DFT results

Within GGA-PBEsol, A15 Ta is found to have a ρ of 16.54 g/cm³, a mean nearest-neighbour distance of 2.707 Å, a lattice parameter along the a axis of 5.258 Å and an average distance from the Ta site to the atoms in its nearest-neighbour shell of 3.029 Å. Experimentally, it has a = 5.281 Å (A15 (beta-W type), 85 K, powder X-ray diffraction). Experimentally, Ta (cubic, Im-3m) has a density of 16.6 g/cm³. Within AM05, SiGe (I$\bar{4}$) is found to have a theoretical band gap E$_{g}$ of 0.49 eV. Experimentally, Si0.5Ge0.5 (alloy, amorphous) has an optical gap of 1.45 eV (film, hydrogenated a-Si,Ge:H, about 50 at.% Ge, glow discharge, Tauc plot).